First-principles data

zincblende cadmium(II) selenide (F-43m, No. 216) by bond-order (force field) -> average volume per atom 27.6 Å3/atom [measured: CdSe (P63mc): volume = 28.05 Å³/atom (diffraction)]